First-principles data

AlBN2 (Cm, no. 8) by PET-OMat-S (machine-learned potential) => volume per atom 8.8 Å³/atom
PbZnSe2 (R-3m, no. 166) by SevenNet-l3i5 (machine-learned potential) => elastic stiffness coefficient c11 65.17 GPa, elastic stiffness coefficient c12 59.19 GPa, elastic stiffness coefficient c13 45.79 GPa, elastic stiffness coefficient c33 105.6 GPa, elastic stiffness coefficient c44 16.07 GPa
Rb2S3 (Cmc2_1, no. 36), on the lattice of Cs2S3 by DFT-PBEsol => electron band mass 0.67 m_e
shandite-type Ni3Sn2S2 (R-3m, no. 166), at 10 GPa by DFT-PBEsol => lattice constant a 5.226 angstrom, c-axis length 12.80 angstrom, mass density 7.857 g/cm³, average nearest-neighbour interatomic distance 2.285 angstrom, minimum distance from S to its nearest neighbors 2.154 angstrom, maximum first-shell bond length around sulfur 2.154 angstrom [experiment: Ni3Sn2S2 (R-3m) at ambient pressure: a = 5.465, c = 13.196 Å (powder X-ray diffraction); Ni3Sn2S2 (rhombohedral, R-3m) at ambient pressure: density = 6.97 g/cm³ (calculated from X-ray cell)]
SbB5P6 (Amm2, no. 38) by DFT-PBE => density of electronic states g(E) within roughly 0.4 eV on either side of the Fermi level 0.292 states/eV per atom
ordered GaSb0.25As0.75 (P-43m, no. 215) by GFN1-xTB (tight binding) (remark: without LO-TO splitting) => highest optical phonon frequency at Γ 215 cm⁻¹
GeBr4 (P-43m), +4.5% biaxial strain in the (001) plane by r2SCAN+D3(BJ) => calculated minimum direct band gap 2.960 eV
Ge3ZrSn2O9 (P-3m1) by AM05 => calculated minimum direct band gap 2.176 eV
Li4TeSeO8 (Amm2, no. 38), -1.5% biaxial strain in the (001) plane by DFT-PBEsol => maximum first-shell bond length around selenium 1.681 angstrom, strain perpendicular to the (001) plane 1.468 %
wurtzite CdS (P63mc) by DFT-HSE06 => calculated energy gap 2.27 eV [experiment: band gap = 2.42 eV (bulk)]
cubic K3Bi, -1% uniaxial strain along [110] by rev-vdW-DF2 => strain energy 0.187 meV atom⁻¹, uniaxial stress (tension positive) -0.151 GPa
ordered Hf0.5Zr0.5SiO4 (C222, no. 21) by RPBE (remark: doubtful: it includes the strain energy of another functional's geometry) => ΔHf -2.62 eV per atom
cubic GeTe (Fm-3m) by DFT-PBE => volume per atom 27.6 Å³/atom [experiment: volume = 26.81 Å³/atom (diffraction)]
TiPbCSn (P3m1, no. 156) by DFT-r2SCAN => calculated energy gap 0.00 eV
SrHfNi4Si4 (C2/m, no. 12), +3% biaxial strain in the (010) plane, other dimensions held by DFT-PBEsol (remark: doubtful) => strain energy 25.27 meV atom⁻¹
MgInAlO4 (Imma), -2% uniaxial strain along [001] by BLYP => volume per atom 12.0 Å³/atom